Computed values

We ran vdW-DF-cx on monoclinic OsSbS [P2₁/c] and found that its calculated E_g is 1.14 eV. In the lab, it shows a band gap of 1.2 eV (powder, 300 K, handbook value).
We ran PBEsol on orthorhombic CaBa₂S₃ [Immm] and found that its ΔH_f is -2.11 eV per atom.
When orthorhombic AgNiY₂ [Amm2] is calculated with PET-OMat-S (machine-learned potential), the min. optical phonon freq. at Γ (imag. as negative) is 93.32 cm-1.
We ran PBEsol on tetragonal MoSrO₄ [P4/nbm] and found that its V/N is 14.3 Å3/atom. As measured, MoSrO4 (I41/a) has a volume of 14.71 Å³/atom (diffraction).
We ran r2SCAN on NaCl-type YS and found that its V/N is 21.1 Å3/atom. In experiments on it, the volume is 20.65 Å³/atom (diffraction).
When Sc2InGaN4 [Amm2] is calculated with r2SCAN+D3(BJ), the static ε_r is 11.7.
We ran r2SCAN on orthorhombic HfAgYS₄ [Imma] (remark: without LO-TO splitting) and found that its ω_max(Γ) is 349 cm-1.
When PdSnIn2 [Cmmm] is calculated with HSE06, the ΔH_f is -0.19 eV per atom.
We ran PBEsol on Lu2C3N6 [R-3c] (remark: without LO-TO splitting) and found that its ω_max(Γ) is 2245 cm-1. Experimentally, it has a highest zone-centre phonon of 2080 cm⁻¹ (infrared).
We ran LDA on monoclinic InTi [P2₁/m] and found that its near-Fermi-level density of states (DOS, window half-width ≈ 0.2 eV) is 1.159 states/eV per atom.
When orthorhombic Sn₂Pb₂Se₂TeS [Pmm2] is calculated with vdW-DF2 (remark: doubtful: the cell and its end members may not have kept one structure), the alloy formation enthalpy from the Pmm2 parent compounds PbSnSeTe and PbSnSeS is 15.20 meV per atom.
When cubic Al₂CuNi [Fm3̄m] is calculated with PET-OMat-S (machine-learned potential), the bulk modulus K is 140 GPa.
We ran MACE-MPA-0 (machine-learned potential) on V2SiO5 [I41/amd] (-3% uniaxial strain along [001]) and found that its V/N is 11.5 Å3/atom.
When monoclinic CaSe₂ [C2/m] is calculated with PBEsol, the V/N is 28.7 Å3/atom.
When Ti4CP2N [P-3m1] is calculated with r2SCAN, the phonon-limited basal-plane resistivity at room temperature is 25.15 μΩ·cm, the ρ_c (phonon-limited, 300 K) is 36.98 μΩ·cm, the total EPC strength λ is 0.348 and the electronic mean free path ℓ at room temperature is 5.718 nm.
When tetragonal MgZr₂ScN [P4/mmm] (+1.6% equibiaxial strain in (001)) is calculated with PBEsol, the near-Fermi-level density of states (DOS, window half-width ≈ 0.2 eV) is 0.492 states/eV per atom, the total energy per atom referenced to zero strain is 7.968 meV per atom and the avg. in-plane stress (+ = tension) is 4.287 GPa.
When cubic VGaBa₂O₆ [Fm3̄m] (cell parameters taken from Ba₂GaTaO₆) is calculated with HSE06, the calculated minimum direct band gap is 2.756 eV.
When rhombohedral SnPbY₂O₆ [R3̄] is calculated with r2SCAN (remark: without LO-TO splitting), the ω_max(Γ) is 641 cm-1.
When tetragonal Al₃P₂As [I4̄m2] is calculated with GFN1-xTB (tight binding), the elastic stiffness constant C44 is 45.47 GPa, the polycrystalline Poisson's ratio ν (Hill average) is 0.284, the empirically estimated Vickers hardness is 5.256 GPa, the longitudinal acoustic velocity (polycrystalline average) is 6.414 km s⁻¹, the S-wave velocity of the polycrystalline material is 3.521 km s⁻¹ and the Debye temperature from elastic constants is 420.4 K.
When monoclinic Al₂Sr₃P₄ [C2/c] is calculated with HSE06, the calculated E_g is 1.98 eV.
We ran WC on tetragonal W₂B [I4/mcm] (biaxially strained by +1.5% in the (110) plane, cell otherwise fixed) and found that its near-Fermi-level density of states (DOS, window half-width ≈ 0.2 eV) is 0.590 states/eV per atom.
When AsSeCl [P3m1] (at 3 GPa) is calculated with HSE06+D3, the calculated E_g is 1.57 eV.
When NaGe2H3O5 [P1] is calculated with PBEsol, the static ε_r is 12.6.
When tetragonal Pt₄Fe [I4/m] is calculated with TM (remark: doubtful: it includes the strain energy of another functional's geometry), the ΔH_f is -0.12 eV per atom.
We ran SCAN on tetragonal HgMgTe₂ [I4̄2d] and found that its calculated E_g is 1.03 eV.
We ran HSE06 on monoclinic YLa₃O₈ [Cm] (cell parameters taken from YLu₃O₈) and found that its mean nearest-neighbour (NN) spacing is 1.940 Å and its average of the 7 shortest interatomic distances from the La site is 2.332 Å.
When monoclinic PbSn₂Ca₃Te₆ [C2/m] (+0.5% equibiaxial strain in (001)) is calculated with HSE06, the min. optical phonon freq. at Γ (imag. as negative) is -40.42 cm-1.
When rhombohedral IrGe [R3̄m] is calculated with PBEsol, the elastic stiffness constant C13 is 138.3 GPa, the elastic stiffness constant C33 is 261.4 GPa, the elastic stiffness constant C44 is 61.72 GPa, the Drude plasma energy ħω_p averaged over directions is 6.282 eV, the in-plane Drude plasma frequency is 7.151 eV and the ħω_p,c is 4.015 eV.
We ran r2SCAN on Co3RhSi8 [Pm-3m] and found that its bulk modulus K is 197 GPa.
We ran PET-OMat-S+D3(BJ) (machine-learned potential) on monoclinic Y₃H₃I₂ClBr₃ [Cm] and found that its bulk modulus K is 29 GPa.
We ran PET-OMAD-S (machine-learned potential) on orthorhombic Al₂In₂N₃P [Pmm2] and found that its V/N is 14.8 Å3/atom.
When rhombohedral MoLi₃Se₃F₃ [R3] is calculated with PBEsol, the near-Fermi-level density of states (DOS, window half-width ≈ 0.2 eV) is 0.048 states/eV per atom.